## ZrMoN2 in P-6m2, 10 GPa
PBEsol results
volume: 10.4 Å³/atom

## LaYAl2O6 in R32, +1% [0001] uniaxial strain
PBE results
volume: 10.9 Å³/atom

## zinc-blende HgSe in F-43m, -2.4% biaxial strain in the (111) plane
r²SCAN+rVV10 results
volume: 28.5 Å³/atom
expt.: unstrained HgSe (F-43m): volume 28.07 Å³/atom (diffraction)

## TiMoSe4 in Pmma, 2 GPa
PBE+D3(BJ) results
volume: 19.5 Å³/atom